{"formula": "trigonal ZnPdSeO6", "sg": "P-31c", "xc": "r²SCAN+rVV10", "density [g/cm³]": 6.23, "cohesive energy [eV/atom]": 3.73}
{"formula": "tetragonal Y2Ru", "sg": "I4/mcm", "case": "j: 0.0, double counting: fixed, bands: r2scan, kelvin: 600", "xc": "r²SCAN+DMFT at 600 K with J = 0 eV and a fixed double counting, paramagnetic", "paramagnet's gap by DMFT [eV]": 0.0, "mass enhancement by DMFT": 1.02, "largest instantaneous local moment along one axis by DMFT [μB]": 1.337}
{"formula": "hexagonal FeCo3Ni3", "sg": "P6_3/m", "xc": "r2SCAN", "volume [Å³/atom]": 10.7}
{"formula": "Ti3Be2Si3", "sg": "Cmcm", "xc": "r2SCAN", "energy of formation [eV/atom]": -0.61}
{"formula": "CaMoO3", "sg": "Pnma", "xc": "HSE06", "calculated least direct gap [eV]": 1.28}
{"formula": "cubic Zn3BeTe4", "sg": "P-43m", "xc": "r2SCAN", "volume [Å³/atom]": 27.0}
{"formula": "FeSi-type OsSi", "sg": "P213", "xc": "r2SCAN", "shear modulus [GPa]": 88, "Young's modulus [GPa]": 234}
{"formula": "monoclinic trilithium tantalate", "sg": "P2/c", "xc": "HSE06", "calculated least direct gap [eV]": 6.39, "density [g/cm³]": 5.92, "energy above competing phases [meV/atom]": -20, "expt.": "Li3TaO4 (alloy, Fm-3m): smallest direct gap 4.95 eV (diffuse reflectance)"}
{"formula": "cubic Rb2KAsBr6", "sg": "Fm-3m", "xc": "HSE06", "calculated least direct gap [eV]": 3.68}
{"formula": "tetragonal NdCoSi3", "sg": "I4mm", "xc": "r2SCAN", "volume [Å³/atom]": 16.2}
{"formula": "orthorhombic FeSiB", "sg": "Pnnm", "case": "double counting: fixed, bands: pbesol, kelvin: 600", "xc": "PBEsol+DMFT at 600 K with a fixed double counting, paramagnetic", "paramagnet's gap by DMFT [eV]": 0.0, "mass enhancement by DMFT": 1.50, "electronic heat capacity coefficient γ by DMFT, per formula unit [mJ/(mol K²)]": 5.6, "paramagnet's largest lasting local moment along one axis by DMFT [μB]": 0.32, "largest instantaneous local moment along one axis by DMFT [μB]": 1.75}
{"formula": "tetragonal BaPd2P2", "sg": "P4/mmm", "xc": "r2SCAN", "density [g/cm³]": 6.54, "cohesive energy [eV/atom]": 4.31, "states at Fermi level [per eV per atom]": 0.20}
{"formula": "monoclinic HoTiO3Cl", "sg": "C2/m", "xc": "r²SCAN+rVV10", "density [g/cm³]": 5.64, "energy above competing phases [meV/atom]": -20}
{"formula": "Ca2LaTaO6", "sg": "P21", "xc": "r2SCAN", "bulk modulus [GPa]": 138}
{"formula": "cubic Ir3Sn7", "sg": "Im-3m", "xc": "PBEsol", "energy of formation [eV/atom]": -0.29}
{"formula": "rhombohedral Ho2Fe3Al", "sg": "R-3m", "case": "(12-32) slab", "xc": "r2SCAN", "surface energy [J/m2]": 1.66}